Computed values

PbHfSe3 in Pnma, no. 62 by r2SCAN+rVV10 → mass density 7.74 g/cm^3, decomposition energy ΔE_d (compound minus competing phases) 12 meV per atom, energy of cohesion 4.76 eV per atom
IrPS in P213 by r²SCAN → bulk modulus K 204 GPa
K2ZnH4 in P21/m by r2SCAN+rVV10 → mass density 2.05 g/cm^3, decomposition energy ΔE_d (compound minus competing phases) 29 meV per atom, energy of cohesion 2.14 eV per atom
PbSbO2I in I4mm, no. 107 by rev-vdW-DF2 → mass density 7.53 g/cm^3, decomposition energy ΔE_d (compound minus competing phases) 58 meV per atom
CdTe, doped with 10^17.75 cm⁻³ Ag, grown at 1000 °C with anion share 0.2 by our DFT code (r2SCAN) → log10 of the hole concentration in cm⁻³ 17.80, acceptor ionization energy 0.0701 eV, decimal logarithm of the solubility in atoms per cubic centimetre 19.21, μ − μ_sat -0.503 eV
Y2O2(SeO3) in P-1, no. 2 by r²SCAN → net magnetization 0.00 μ_B/atom
CsAlS2 in I-42d, no. 122 by r2SCAN+rVV10 → mass density 3.33 g/cm^3, decomposition energy ΔE_d (compound minus competing phases) 79 meV per atom, energy of cohesion 4.15 eV per atom
Sm2RhSi2 in C2/m, no. 12 by r²SCAN (remark: 4f moments left out) → maximum on-site magnetic moment 0.17 μB, net magnetization 0.07 T, abs(P(E_F)) 23 %
PtBiSb in P2_13, no. 198 by r2SCAN+rVV10 → net magnetization 0.00 μ_B/atom
10 µm thick, 5×10¹⁶ cm⁻³ doped wurtzite BN drift region by Quantum ESPRESSO (PBE) (remark: an upper limit) → log₁₀ J_tun at breakdown -20 A/cm²
CeThO4 in R-3m, no. 166, (0001) slab by r2SCAN+rVV10 → E_surf 0.58 J m-2
InP (dopant: Mg, doping density: 10^17.3/cm³, growth: 950 °C at anion share 0) by HSE (33% exact exchange) defect and phase energies in mass action → decimal logarithm of the solubility in atoms per cubic centimetre 19.67, μ − μ_sat -0.543 eV
LiAlSnO4 in Imma, (001) surface by r²SCAN → E_surf 1.16 J m-2
BaFeO3 in R3m by r2SCAN+U → net magnetization 0.00 μ_B/atom [expt.: BaFeO3 (cubic perovskite, Pm-3m): saturation moment per atom 0.7 μB (powder, in a saturating field, magnetisation)]
La2MoO6 in I-42m, no. 121 by r²SCAN → V/N 16.6 Å3/atom [expt.: volume 14.85 Å³/atom (diffraction)]
RbPbBiF6 in Imm2, no. 44 by r²SCAN → mass density 6.50 g/cm^3, energy of cohesion 3.91 eV per atom
Li2ThTe3 in C2/m, no. 12, H in an interstitial position (H_{i}) by r2SCAN+rVV10, against HSE06's band edges → E_C − E_D 1.07 eV, acceptor level of interstitial hydrogen above the valence-band maximum 0.78 eV, distance of the deepest charge transition level from the closer band edge 0.78 eV
GdIr2P in P6_222, no. 180 by r²SCAN (remark: the magnetic order is undecided) → maximum on-site magnetic moment 7.05 μB, net magnetization 1.14 T, abs(P(E_F)) 15 %, energy of the lowest non-ferromagnetic order relative to the ferromagnetic state 2 meV per magnetic atom
niobium(II) oxide in Pm-3m, no. 221 by r²SCAN → mass density 7.23 g/cm^3, decomposition energy ΔE_d (compound minus competing phases) -51 meV per atom, energy of cohesion 6.85 eV per atom, density of states at the Fermi energy 0.35 per eV per atom [expt.: density 7.3 g/cm³ (X-ray), cohesive energy 7.3 eV per atom (heat of atomization of crystalline solid)]
Ti2VSi5Sb in Pmmn, no. 59 by r²SCAN → mass density 5.07 g/cm^3, decomposition energy ΔE_d (compound minus competing phases) 53 meV per atom, energy of cohesion 4.90 eV per atom, density of states at the Fermi energy 0.23 per eV per atom
MoTeO6 in R-3, no. 148 by r2SCAN+U → net magnetization 0.00 μ_B/atom
Y2PoO2 in I4/mmm by DD-r2SCANH with spin-orbit coupling → calculated band gap E_g 1.44 eV
CaNi4Al2 in P4_2/mnm, no. 136 by GGA-PBE → net magnetization 0.00 μ_B/atom
SiO2: α-quartz with 1 B, 2 O and 1 H added, structure 81e25e by r²SCAN → energy relative to the initial configuration -14.51 eV
Si: silicon with 3 B and 1 Ga added, and 3 Si removed, structure 4e1a96 by our DFT code (PBEsol) → energy relative to the initial configuration -0.44 eV
WTeSe in P-3m1, no. 164 by HSE → calculated minimum direct band gap 1.69 eV
CaPd3 in P63/mmc by r²SCAN → formation energy -0.48 eV per atom
crystal of GaN with magnesium doping of 10^17 per cm³, thermally annealed at 800 °C following 1250 °C growth at anion share 0.9 under hydrogen at 10^−2 bar by VASP (PBEsol) (remark: hydrogen from H2 or its compound with the anion, whichever gives it the lower chemical potential) → acceptor ionization energy 0.218 eV
Ca3AlP3 in Cmce, no. 64 by r²SCAN → calculated band gap E_g 1.48 eV
Tl2Ba2Pb3F12 in C2/m by r²SCAN → net magnetization 0.00 μ_B/atom
AcPt3Al2 in P6/mmm, no. 191 by GGA-PBE → V/N 19.1 Å3/atom
double perovskite Nd2ZnTiO6, (112) slab by r²SCAN (remark: 4f levels left out) → IP 6.16 eV